Crystal  Case  expt.  Method  Cell volume per atom [Å3/atom]
β-MnB  at 3 GPa  MnB (Pnma) at ambient pressure: volume = 8.58 Å³/atom (diffraction)  PET-OMat-S (machine-learned potential)  8.3